Simulation summary

compound  space group  system  theory  result  experiment
Li2HgGa2As  P3m1  in the unit cell of Li2InGa2As  DFT (PBEsol)  mean nearest-neighbor separation 2.674 Å; mean distance between the mercury site and the 10 closest atoms 2.834 Å  -
orthorhombic tungsten diphosphide  -  -  PET-MAD-S 1.6 (machine-learned potential)  volume 15 Å^3/atom  volume 14.64 Å³/atom (diffraction)